DFT results

Crystal  Space group  System  Theory  Remark  Volume [Å³ per atom]  experiment
BiFeTa2O8  No. 8  -  PET-OMat-S (machine-learned potential)  -  13.1  -
γ-TiAl  P4/mmm  -2% uniaxial strain along [100]  DFT (PBEsol)  -  15.6  -
vacancy-ordered double perovskite Cs2PdI6  -  +2% [110] uniaxial strain  MACE-MPA-0 (machine-learned potential)  -  44.9  -
TiTaC2  No. 74  -  DFT (PBEsol)  -  10.5  -
Ge4Si5C5  No. 8  -2.4% [100] uniaxial strain  DFT (PBE)  -  13.7  -
In3AlP4  R3m  -2% biaxial strain in the (0001) plane  PET-OMAD-S (machine-learned potential)  -  23.4  -
Ba3SnTi2O9  No. 65  -  DFT (PBEsol)  -  13.1  -
Hf4TiN5  No. 139  +0.5% biaxial strain parallel to (001)  DFT (PBEsol)  -  11.1  -
CsBa2AsBr2  No. 187  +1.5% biaxial strain parallel to (0001)  PET-OMAD-S+D3(BJ) (machine-learned potential)  -  38.5  -
PtPd3SiGe3  No. 6  -  PET-MAD-S 1.6 (machine-learned potential)  -  15.9  -
NiO  Fm-3m  -0.75% biaxial strain in the (001) plane  rev-vdW-DF2  not the ground state  8.9  unstrained NiO (Fm-3m): volume = 9.11 Å³/atom (diffraction)
Y3Al5N8  No. 8  -  PET-OMat-S (machine-learned potential)  -  13.3  -
diantimony pentoxide  No. 14  pressurized to 5 GPa  DFT (PBEsol)  -  11.2  Sb2O5 (C2/c) at ambient pressure: volume = 11.37 Å³/atom (diffraction)
HfZrCrN3  No. 156  -  DFT (PBEsol)  not the ground state  10.5  -
TiSnSi2O8  No. 143  pressurized to 4 GPa  PET-OMat-S (machine-learned potential)  -  17.6  -
niobium metal  No. 225  -  DFT (PBEsol)  -  18.1  Nb (Im-3m): volume = 18.07 Å³/atom (diffraction)
B2 CoFe  Pm-3m  -  DFT (PBE)  -  11.5  volume = 11.66 Å³/atom (diffraction)
Hf2CSi  Imm2  -  WC  -  14.4  -
Na2BaSnO4  No. 187  -  MACE-MPA-0 (machine-learned potential)  -  18.2  -
BiSbS3  No. 160  -  PBEsol+D3  -  23.9  -
vanadyl molybdate  No. 107  -  DFT (PBEsol)  -  16.3  VMoO5 (P4/n): volume = 13.30 Å³/atom (diffraction)
Li3CaMnP3  No. 148  -  PET-OMat-S (machine-learned potential)  -  18.0  -
Ti4Ir7Ge6  No. 229  -  PET-OMat-S (machine-learned potential)  -  15.5  -
In2GaAs3  No. 119  +3% biaxial strain parallel to (001)  PBE+D3  -  28.2  -
L10 MnNi  No. 123  pressurized to 3 GPa  MEAM (force field)  -  11.5  MnNi (P4/mmm) at ambient pressure: volume = 11.89 Å³/atom (diffraction)
delta-ZrH2  Fm-3m  -  DFT (PBE)  -  9.2  ZrH2 (I4/mmm): volume = 9.25 Å³/atom (diffraction)
NbMoS2Se2  No. 156  -1.2% biaxial strain parallel to (0001)  PBE+D3(BJ)  -  18.8  -
bismuth telluride chloride  No. 186  +1.5% [0001] uniaxial strain  rVV10  -  33.9  -
WMoTe4  No. 11  +0.8% biaxial strain parallel to (001)  PBE+D3(BJ)  -  24.7  -
Ba2TiRuO6  No. 123  pressurized to 2 GPa  CHGNet 0.3.0 (machine-learned potential)  -  13.1  -
ZnAl  No. 166  -  DFT (PBE)  -  15.9  -
TiW2NbO8  Cmm2  -  PET-OMat-S (machine-learned potential)  doubtful: it relaxed to a cell whose proportions differ from the given one's by over 8%  12.0  -